We ran rev-vdW-DF2 on AsNS2F6 (C2/m, No. 12) and found that its computed electronic band gap is 2.41 eV.
We ran HSE06+D3 on BiTaO4 (I41/a, No. 88) and found that its computed electronic band gap is 4.51 eV. When BiTaO4 (P-1) is measured, the band gap is 2.77 eV (powder, UV-visible diffuse reflectance).
When Sr2Ga2B2O5(BO3)2 (P-1) is calculated with HSE06, the computed electronic band gap is 6.11 eV.
We ran r2SCAN on BaCuTh2S5 (I4/mcm) and found that its computed electronic band gap is 0.00 eV.